Q: What does HSE06+D3 give for SnS (tin sulfide) in P2<sub>1</sub>/m, no. 11?
A: The calculated direct band gap is 1.04 eV, the calculated band gap in the presence of spin-orbit coupling is 0.30 eV, the mass density is 5.51 g/cm³ and the E<sub>hull</sub> (compound itself excluded from the hull) is 14 meV per atom.
As measured, SnS (orthorhombic puckered-layer (Pmcn), Pnma) has a smallest direct gap of 1.28 eV (300 K, polarized reflection/transmission). As measured, SnS (orthorhombic, Pnma) has a band gap of 1.1 eV (approximate) and a density of 5.22 g/cm³ (298 K).